First-principles data

Compound	Space group	Case	Functional	Remark	Theoretical smallest direct gap [eV]	lab value
InGaO3 (0001) surface	R-3, No. 148	14.0-Å-thick slab	PBE+D3	-	1.942	bulk InGaO3 (β-Ga2O3 type, C2/m): band gap = 3.3 eV (approximate)
rock salt RbCl (001) surface	Fm-3m, No. 225	16.7-Å-thick slab	PBE	-	4.701	bulk RbCl (NaCl type, Fm-3m): band gap = 8.2 eV
Cd2PI	P3m1, No. 156	-	r2SCAN	-	0.450	-
ordered Cd0.5Hg0.5Te (110) surface	Pmc21, No. 26	8.0-Å-thick slab	PBEsol	-	0.998	-
HfTiO4	I-4m2	-	HSE03	-	3.713	-
AlBN2 (11-20) surface	P3m1, No. 156	8.6-Å-thick slab	LAK	-	3.058	-
Hf2TiSnS8	Pm	-	HSE03	-	1.239	-
tetragonal SiS2 (110) surface	I-42d, No. 122	8.0-Å-thick slab	PBEsol	-	2.345	-
stishovite (SiO2)	-	(110) slab, 14.8-Å-thick slab	HSE06@PBE	-	5.913	bulk SiO2 (P42/mnm): optical gap = 8.75 eV (single crystal, 290 K, optical absorption threshold)
Ge3STe2	Cm, No. 8	-	HSE06	-	0.720	-
orthorhombic GeS	Pnma, No. 62	2D sheet, thickness 1 layer	rev-vdW-DF2	-	1.647	bulk GeS (Pnma): smallest direct gap = 1.7 eV (single crystal, 20 K, photoreflectance)
ordered Mg0.5Zn0.5Se	R3m, No. 160	-	r2SCAN	-	2.413	-
VBGe2	P3m1	(11-20) surface, 7.2 Å film	r2SCAN	doubtful: the gap is so narrow that the bands may be crossed or inverted	0.258	-
HfSnO4	Cmmm, No. 65	-	HSE06@PBE	-	4.372	-
berndtite (SnS2)	P-3m1, No. 164	2D sheet, thickness 1 layer	PBE+D3	-	1.849	bulk SnS2 (CdI2 type (C6), P-3m1): smallest direct gap = 2.88 eV (direct transition, optical absorption)
ordered CdS0.5Se0.5	P3m1, No. 156	-	PBE+D3(BJ)	-	0.758	-